Calculated properties

crystal, symmetry, case, functional, remark, result, measured
V₅Se₈, C2/m, -, revTPSS, -, volume per atom 18.7 A^3/atom, -
HgCd4Te5, R3m, -, HSE06+D3, -, calculated smallest direct gap 1.13 eV; calculated E_g^SOC 0.82 eV; ρ_calc 6.38 g/cc; energy relative to competing phases 2 meV/atom, "HgCd4Te5 (alloy, F-43m): band gap = 1.05 eV (300 K, optical transmission)"
K₃ScSb₂, Ibam, -, r2SCAN+rVV10, -, total magnetic moment per atom 0.00 Bohr magnetons per atom, -
Ni₃CuGa, Pnma, -, r²SCAN, the magnetic order is undecided, total magnetic moment per atom 0.07 Bohr magnetons per atom, -
In₂Cr₃O₈, C2/m, -, HSE06, -, calculated band gap E_g 0.67 eV, -
Ba₂₄CrSn₇O₄₀, I-4, -, HSE06, -, calculated band gap E_g 3.13 eV, -
(210)-oriented Pt₂Cu surface, Pnma, -, r²SCAN, -, work function Φ 5.46 eV, -
Mg₃ZrCd₄, P4/mmm, -, r2SCAN+rVV10, -, enthalpy of formation -0.12 eV/atom, -
MgBeSn₂P₄, I-4, -, HSE06, -, calculated smallest direct gap 1.94 eV; calculated E_g^SOC 1.85 eV, -
silicon monoselenide (SiSe), Cmc2₁, -, HSE06, -, calculated band gap E_g 1.27 eV, -
ZnNi₈Co₃(PO₄)₈, P1, -, r2SCAN+U, the magnetic order is undecided, total magnetic moment per atom 0.06 Bohr magnetons per atom, -
IrTaO₄, I4₁md, -, HSE06, -, calculated band gap E_g 2.51 eV, -
magnesium tetraphosphide (MgP₄), P2₁/c, -, r²SCAN, -, volume per atom 19.7 A^3/atom, volume = 19.46 Å³/atom (diffraction)
Bi₃SbS₆, P2₁/m, -, r²SCAN, -, volume per atom 25.9 A^3/atom, -
dialuminum triselenide (Al₂Se₃), R-3m, -, r2SCAN+D4, -, energy per unit area required to peel a layer from the bulk 14.6 meV/Å²; exfoliation energy per unit area without the van der Waals term 2.87 meV/Å², -
SrHg₂Te₃, Cc, -, G0W0 with spin-orbit coupling, -, calculated band gap E_g 0.99 eV, -
Ti₃GaC₂ MAX phase, -, dilute Rh solute, r²SCAN, -, ΔH_sol(Rh on Ga site) -0.34 eV; heat of solution of rhodium on the gallium sublattice at the solubility limit 0.92 eV; volume change per Rh atom substituting for Ga -1.7 Å3, -
PbSn(BO3)2, R-3, -, G0W0 with spin-orbit coupling, -, calculated band gap E_g 5.62 eV, -
HgBe2Se3, Fdd2, no spin, r²SCAN, -, calculated smallest direct gap 2.01 eV, -
InSiTe₃, P-31m, Si antisite on the In site (Si_In), the study of a defect in HSE06 (with r2SCAN+rVV10's lattice and size correction), -, "donor ionisation energy E_C − E_D calculated with HSE06 0.44 eV; defect acceptor ionization energy E_A − E_V calculated with HSE06 0.69 eV; distance of the deepest charge transition level from the closer band edge, calculated with HSE06 0.44 eV", -
trivanadium silicide (V₃Si), P4₂/n, -, r²SCAN, -, total magnetic moment per atom 0.00 Bohr magnetons per atom, -
(101)-oriented HgSnAs₂ surface, I-42d, -, r2SCAN+rVV10, -, surface energy γ 0.52 J/m2, -
K₂BrCl, R-3m, -, r2SCAN+rVV10, -, volume per atom 32.6 A^3/atom, -
ZrPtAl, P-62m, -, r²SCAN, -, shear modulus μ 55 GPa; Young's modulus E 149 GPa, -